Al1 As4 Ga2 In1 (Pmm2, no. 25) (+2.4% biaxial strain in the (100) plane, other dimensions held) was studied in DFT (PBEsol) (remark: without LO-TO splitting), where its top zone-centre optical mode equals 347 cm^-1. Experimentally, unstrained TaRh3 (Pm-3m) has a volume of 14.38 Å³/atom (diffraction). Within DFT-LDA, L12 TaRh3 (Pm-3m) (-3.6% uniaxial strain along [110]) is found to have an average volume per atom of 13.7 A^3/atom.